Q: What does PW91+U give for SrFeCO2 (P4/mmm) (ε_[001] = -1.5%, uniaxial)?
A: The mean atomic volume is 12.3 Å³ per atom.

Q: What does GFN1-xTB (tight binding) give for PbSi3C2Ge2 (P3m1) (at 6 GPa) (remark: doubtful: the k-mesh, or the interpolation on it, may be too coarse)?
A: The D(E) averaged from about 0.2 eV below to about 0.2 eV above EF is 0.201 states/eV per atom.

Task: estimate the GGA-PBE result for La3Sn4 (Cmcm) (ε_[010] = -2.25%, uniaxial).
Answer: mean atomic volume 31.2 Å³ per atom

Task: estimate the GGA-PBE result for Pt (Fm-3m).
Answer: D(E) averaged from about 0.2 eV below to about 0.2 eV above EF 1.887 states/eV per atom, Fermi-surface average of vF 4.044 10⁵ m/s, Voigt–Reuss–Hill shear modulus 56.06 GPa, VRH Young's modulus 156.5 GPa, elastic constant C11 308.8 GPa and elastic constant C12 220.8 GPa
Experiment gives Pt (Fm-3m) a shear modulus of 60.8 GPa (293 K), a Young's modulus of 172 GPa (in tension), a C11 of 347 GPa (cubic, single crystal, 298 K) and a C12 of 250.7 GPa (single crystal, 300 K).

Q: What does GGA-PBEsol give for Sr2HfTiO6 (P4/mmm) (+2% biaxial strain in the (001) plane)?
A: The lattice constant a is 5.753 Å, the length of lattice vector c is 3.982 Å, the crystallographic density Dx is 6.270 g/cc, the average nearest-neighbor distance is 2.158 Å, the shortest center-to-vertex distance in the O coordination polyhedron is 1.983 Å and the maximum distance from O to its first-shell neighbors is 2.085 Å.

Task: estimate the PET-OMAD-S (machine-learned potential) result for In8P5As3 (Pm) (ε_[100] = +0.8%, uniaxial).
Answer: elastic strain energy 0.523 meV per atom and uniaxial stress (tension positive) 0.793 GPa

Q: What does GGA-PBEsol give for ScAlO3 (R32) (ε_[0001] = +1%, uniaxial)?
A: The mean atomic volume is 10.1 Å³ per atom.
In experiments on unstrained ScAlO3 (Pnma), the volume is 9.30 Å³/atom (diffraction).

Task: estimate the r²SCAN result for an isolated sheet of TaPtS4 (+4.5% in-plane biaxial strain).
Answer: D(E) averaged from about 0.2 eV below to about 0.2 eV above EF 0.496 states/eV per atom, elastic strain energy 40.05 meV per atom and average in-plane stress (tensile positive) 3.600 N/m

Q: What does optB86b-vdW give for monoclinic WP2?
A: The D(E) averaged from about 0.2 eV below to about 0.2 eV above EF is 0.292 states/eV per atom.

Q: What does GGA-PBEsol give for TiWO5 (I4mm) (remark: doubtful)?
A: The electron effective mass is 0.37 m₀.

Q: What does r²SCAN give for TiNbO4 (I-4m2)?
A: The D(E) averaged from about 0.2 eV below to about 0.2 eV above EF is 0.425 states/eV per atom, the DOS spin polarization near EF is 78.50 %, the largest on-site spin moment is 0.506 μ_B and the relative energy vs. the I41/a polymorph is -82.95 meV per atom.

Q: What does WC give for InGa2As2Bi (P3m1)?
A: The mean atomic volume is 28.0 Å³ per atom.

Q: What does r²SCAN give for TaMo3N4 (P2/m)?
A: The crystallographic density Dx is 10.67 g/cc, the average nearest-neighbor distance is 2.184 Å, the lattice constant a is 4.950 Å, the length of lattice vector b is 2.885 Å, the length of lattice vector c is 5.720 Å and the lattice parameter β (conventional cell) is 90.20 °.

Task: estimate the r²SCAN result for WAl4 (Cm) (uniaxially strained by +1% along [001], zero transverse strain).
Answer: average nearest-neighbor distance 2.613 Å, shortest center-to-vertex distance in the Al coordination polyhedron 2.544 Å and maximum distance from Al to its first-shell neighbors 3.350 Å

Task: estimate the MACE-MPA-0 (machine-learned potential) result for Cs2NiO2 (I4/mmm) (on the lattice of Rb2NiO2).
Answer: Voigt–Reuss–Hill shear modulus 18.00 GPa, VRH Young's modulus 47.70 GPa, elastic constant C11 52.47 GPa, elastic constant C12 35.37 GPa, elastic constant C13 35.20 GPa and elastic constant C33 114.7 GPa

Q: What does SCAN give for an isolated sheet of Bi2S3 (-1% in-plane biaxial strain)?
A: The theoretical minimum vertical band gap is 1.817 eV.

Task: estimate the HSE03 result for CdZnO2 (P-4m2).
Answer: theoretical VBM–CBM gap 1.25 eV

Q: What does SevenNet-l3i5 (machine-learned potential) give for TiWPtAl (P4mm)?
A: The incompressibility is 198 GPa.

Q: What does PBE+D3(BJ) give for HgPSe3 (C2/m)?
A: The crystallographic density Dx is 6.208 g/cc, the average nearest-neighbor distance is 2.323 Å, the lattice constant a is 6.607 Å, the length of lattice vector b is 11.35 Å, the length of lattice vector c is 7.050 Å and the lattice parameter β (conventional cell) is 108.6 °.
In experiments on HgPSe3 (monoclinic, C2/c), the density is 6.05 g/cm³ (directly measured, not X-ray).

Task: estimate the MACE-MPA-0 (machine-learned potential) result for L10 TiGa (ε_[001] = +2.4%, uniaxial).
Answer: lowest optical phonon frequency at Γ (imaginary shown as negative) 152.9 cm^-1

Task: estimate the PET-OMat-S (machine-learned potential) result for In2B2P3As (Pm).
Answer: Debye temperature derived from elastic moduli 301.6 K

Task: estimate the r²SCAN result for HfWC (P3m1).
Answer: elastic constant C13 140.1 GPa, elastic constant C33 500.8 GPa, elastic constant C44 125.0 GPa, isotropic Poisson ratio (VRH) 0.282, polycrystalline longitudinal sound velocity 5.357 km s⁻¹ and shear sound speed (polycrystalline) 2.950 km s⁻¹

Task: estimate the GGA-PBE result for Fe5CoSe6 (P-3m1).
Answer: lattice constant a 3.803 Å, length of lattice vector c 15.15 Å, crystallographic density Dx 7.107 g/cc, average nearest-neighbor distance 2.488 Å, shortest center-to-vertex distance in the Se coordination polyhedron 2.499 Å and maximum distance from Se to its first-shell neighbors 2.588 Å

Task: estimate the GGA-PBE result for In3Ga3Al2N8 (Cm).
Answer: lattice constant a 22.51 Å, length of lattice vector b 3.319 Å, length of lattice vector c 5.766 Å, crystallographic density Dx 5.738 g/cc, average nearest-neighbor distance 1.978 Å and lattice parameter β (conventional cell) 104.8 °